crystal & symmetry & system & functional & result & observed \\
\hline
CdCaAsCl & P-6m2, hexagonal & - & GGA-PBE & lattice parameter along the a axis 4.720 angstrom; cell length c 6.100 angstrom; ρ 3.708 g/cm^3; avg. NN distance r_NN 2.725 angstrom; separation of the closest pair of atoms 2.725 angstrom & - \\
vanadium (V) & - & thin (110)-oriented layer, about 11 Å thick & GGA-PBE & lattice parameter along the a axis 2.998 angstrom; b lattice parameter 4.240 angstrom; avg. NN distance r_NN 2.527 angstrom; geometric thickness (center to center of the outermost atoms) 8.262 angstrom & - \\
ordered InSb0.75As0.25 & P3m1, trigonal & Ru on the In site (site 4 of 4), 1 in 16 & GGA-PBEsol & lattice parameter along the a axis 4.508 angstrom; cell length c 14.76 angstrom; average distance from the dopant site to its 4 nearest neighbors 2.486 angstrom; relative change in mean atomic volume -1.617 % & - \\
Sc2Nb2BC & Cm, monoclinic & - & GGA-PBE & lattice parameter along the a axis 11.21 angstrom; b lattice parameter 6.508 angstrom; cell length c 6.488 angstrom & - \\
orthorhombic silicon diselenide & - & - & r2SCAN+D3(BJ) & lattice parameter along the a axis 5.941 angstrom; cell length c 5.839 angstrom & a = 6.003 Å (quoted from Pearson's Handbook, on the paper's own axes) \\
MgZn5O6 (magnesium zinc oxide) & Cm, monoclinic & - & GGA-PBE & lattice parameter along the a axis 17.04 angstrom; b lattice parameter 3.288 angstrom; cell length c 5.272 angstrom & - \\
ordered Ge0.9375Si0.0625 & Pm, monoclinic & P on the Ge site (site 7 of 15), 3.33% P & GGA-PBE & lattice parameter along the a axis 7.046 angstrom; b lattice parameter 4.070 angstrom; cell length c 13.22 angstrom; average distance from the dopant site to its 4 nearest neighbors 2.474 angstrom; relative change in mean atomic volume -0.107 % & - \\
K6ZnS4 (potassium zinc sulfide) & P63mc, hexagonal & - & GGA-PBEsol & lattice parameter along the a axis 9.679 angstrom; cell length c 7.545 angstrom & a = 9.779, c = 7.623 Å (powder X-ray diffraction) \\